DFT results

PBEsol predicts that AuCl$_{3}$Li$_{2}$ [P$\bar{3}$m1] has a lowest optical phonon at the zone centre (negative if imaginary) of -90.86 cm⁻¹.
PET-MAD-S 1.6 (machine-learned potential) gives ordered In$_{0.25}$Ga$_{0.25}$Al$_{0.5}$N [Pm] (-2.4% biaxial strain in the (010) plane) a volume of 11.5 Å³ per atom.
PET-MAD-S 1.6 (machine-learned potential) gives full-Heusler AlRu$_{2}$Ti a volume of 13.9 Å³ per atom.
As measured, NbO4Y (C2/c) has an optical gap of 4.3 eV (luminescence excitation spectrum). mBJ gives NbO$_{4}$Y [P$\bar{4}$m2] a calculated smallest direct gap of 2.934 eV.
GFN1-xTB (tight binding) gives GeSi$_{2}$ [P3m1] (-2.4% biaxial strain in the (11-20) plane) a volume of 22.1 Å³ per atom.
r2SCAN gives C$_{4}$Hf$_{2}$NbTi [C2/m] (-1.6% biaxial strain in the (100) plane) a density of states within about 0.2 eV of the Fermi level of 0.202 states/eV per atom, an energy relative to the unstrained cell of 11.29 meV/atom and a mean in-plane stress, positive in tension of -10.03 GPa.
HSEsol predicts that TiSi2O6 [C222] has a calculated smallest direct gap of 5.876 eV.
PBEsol gives κ-AlCCo$_{3}$ [Pm$\bar{3}$m] a lattice constant a of 3.680 Å, a density of 7.192 g/cm³, a mean distance to the nearest neighbour of 1.992 Å, a shortest distance from C to its first shell of neighbours of 1.840 Å and a longest distance from C to its first shell of neighbours of 1.840 Å.
PBEsol predicts that GeNbSiTi [Pmmm] has a density of states within about 0.2 eV of the Fermi level of 0.499 states/eV per atom.
WC predicts that ordered Sn$_{0.5}$Ge$_{0.5}$Se [Pmn2$_{1}$] (-0.8% biaxial strain in the (010) plane) (remark: doubtful: the gap is so narrow that the bands may be inverted) has a hole mass (harmonic mean over directions) of 0.207 m_e.
r²SCAN+rVV10 predicts that InGaTe2 [R-3m] has a density of states within about 0.2 eV of the Fermi level of 0.411 states/eV per atom and a mean Fermi velocity of 9.027 10⁵ m/s.
Experimentally, HfO2 (monoclinic, P21/c) at ambient pressure has a smallest direct gap of 5.61 eV (powder, 300 K, diffuse reflectance). HSE06@PBE gives m-HfO$_{2}$ (at 7.5 GPa) a calculated smallest direct gap of 6.307 eV.